Q: What does GLLB-SC give for Sc3AlN4 [P-43m] (-1.5% uniaxial strain along [110])?
A: The calculated band-gap energy is 4.62 eV.

Q: What does WC give for ordered KAgSe$_{0.5}$Te$_{0.5}$ [P4mm, tetragonal]?
A: The average electron effective mass is 0.12 m_e.

Q: What does GGA-PBE give for ordered InP$_{0.25}$As$_{0.25}$Sb$_{0.5}$ [Ama2, orthorhombic] (remark: doubtful: it includes the strain energy of another functional's geometry)?
A: The formation enthalpy is -0.15 eV/atom.

In experiments on unstrained SiO2 (P3221), the highest zone-centre phonon is 1157 cm⁻¹ (1.5 K, infrared reflectivity fit).
Task: estimate the GGA-PBE result for alpha-quartz SiO$_2$ (-0.5% biaxial strain in the (0001) plane) (remark: without LO-TO splitting).
Answer: highest optical phonon frequency at Γ 1127 cm⁻¹

Task: estimate the GGA-PBE result for V3CrPt2Ni10 [Pmm2].
Answer: formation enthalpy -0.23 eV/atom

Task: estimate the GGA-PBEsol result for Ti$_4$WC$_5$ [R-3m, rhombohedral] (+1% uniaxial strain along [0001]).
Answer: DOS within ~0.2 eV of E$_F$ 0.234 states/eV per atom, strain energy 1.351 meV/atom and tension-positive uniaxial stress 4.615 GPa

Task: estimate the GGA-PBEsol result for Li$_2$TaSbO$_6$ [R3, rhombohedral] (-1.2% biaxial strain in the (11-20) plane).
Answer: mean atomic volume 10.3 Å^3/atom

Q: What does GGA-PBEsol give for ordered MgSn$_{0.5}$Si$_{0.5}$N$_2$ [I-4, tetragonal] (-2% biaxial strain in the (001) plane)?
A: The mean atomic volume is 12.0 Å^3/atom.

Q: What does GGA-PBE give for InGaS$_3$ [R-3, rhombohedral]?
A: The mean atomic volume is 20.7 Å^3/atom.

Q: What does MACE-MPA-0 (machine-learned potential) give for Hg2SSe [R-3m]?
A: The shear modulus (VRH average) is 18.20 GPa, the E$_{Hill}$ is 49.57 GPa, the c$_{11}$ is 83.88 GPa, the c$_{12}$ is 47.81 GPa, the c$_{13}$ is 47.05 GPa and the c$_{33}$ is 87.21 GPa.

Task: estimate the HSEsol result for Ba$_2$SnPbO$_6$ [P4/mmm, tetragonal] (remark: doubtful: the step to a band edge, which was taken from another method's bands, may not hold here).
Answer: calculated band-gap energy 0.53 eV

Task: estimate the LAK result for Ta$_2$W$_3$Nb [Cmm2, orthorhombic].
Answer: DOS within ~0.2 eV of E$_F$ 0.706 states/eV per atom

Experiment gives unstrained KHF2 (tetragonal, I4/mcm) a = 5.67, c = 6.81 Å and a density of 2.37 g/cm³ (298 K).
Q: What does LDA give for KHF2 [I4/mcm] (+2.4% biaxial strain in the (110) plane)?
A: The cell parameter a is 5.488 Å, the lattice parameter c is 6.663 Å, the mass per unit volume is 2.587 g/cm3, the average nearest-neighbor distance is 1.524 Å, the shortest K nearest-neighbour distance is 2.661 Å and the first-shell K bond distance (max.) is 2.695 Å.

Task: estimate the PET-MAD-S 1.6 (machine-learned potential) result for InBPSb [Pmm2, orthorhombic] (remark: doubtful: the cell is unstable against strain in DFT).
Answer: shear modulus (VRH average) 25.07 GPa, E$_{Hill}$ 66.73 GPa, Poisson's ratio (Hill) 0.331, longitudinal sound velocity v$_l$ (polycrystalline) 4.276 km/s, transverse sound velocity v$_t$ of the polycrystalline aggregate 2.149 km/s and Debye temperature from elastic constants 258.9 K

Q: What does GGA-PBE give for LaCo$_2$C$_2$ [I4/mmm, tetragonal]?
A: The DOS within ~0.2 eV of E$_F$ is 0.496 states/eV per atom.

Task: estimate the GGA-PBEsol result for marcasite FeTe$_2$ [Pnnm, orthorhombic].
Answer: DOS within ~0.2 eV of E$_F$ 0.156 states/eV per atom

In experiments on AlN (P63mc), the shear modulus is 126 GPa (ceramic, hot-pressed). In experiments on AlN (phase not stated), the Young's modulus is 300 GPa (ceramic, solid-phase sintered).
Task: estimate the MACE-MPA-0 (machine-learned potential) result for AlN [Fm-3m].
Answer: shear modulus (VRH average) 222.4 GPa, E$_{Hill}$ 514.0 GPa, c$_{11}$ 445.2 GPa, c$_{12}$ 150.5 GPa and c$_{44}$ 293.2 GPa

Q: What does r²SCAN give for cubic Laves phase LaAl$_2$ (at 4.5 GPa) (remark: without LO-TO splitting)?
A: The highest optical phonon frequency at Γ is 349 cm⁻¹.

In experiments on CoS (P63/mmc) at ambient pressure, the volume is 12.66 Å³/atom (diffraction).
Task: estimate the PET-OMat-S (machine-learned potential) result for CoS [P63/mmc] (at 2 GPa).
Answer: mean atomic volume 12.4 Å^3/atom

Task: estimate the PET-OMat-S (machine-learned potential) result for Mo3Ru3P2 [Pm].
Answer: mean atomic volume 14.5 Å^3/atom

Q: What does PET-OMAD-S (machine-learned potential) give for AgIn$_2$Sn$_2$ [I4/mmm, tetragonal]?
A: The lowest optical phonon frequency at Γ (imaginary shown as negative) is 28.57 cm⁻¹.

When GeTe (Fm-3m) is measured, the volume is 27.27 Å³/atom (diffraction).
Q: What does LDA give for β-GeTe?
A: The mean atomic volume is 25.5 Å^3/atom.

Task: estimate the GGA-PBE result for KLaTi2O6 [Fm-3m] (remark: doubtful: the cells may differ in a second way, such as a distortion that only some of them made, so their differences needn't come from the stated change).
Answer: energy difference ΔE with respect to the Amm2 ordered configuration 56.20 meV/atom

Task: estimate the GGA-PBE result for ordered Mg$_{0.25}$Cd$_{0.25}$Zn$_{0.5}$O [Amm2, orthorhombic].
Answer: cell parameter a 3.355 Å, lattice parameter b 7.994 Å, lattice parameter c 8.369 Å, mass per unit volume 4.905 g/cm3 and average nearest-neighbor distance 2.015 Å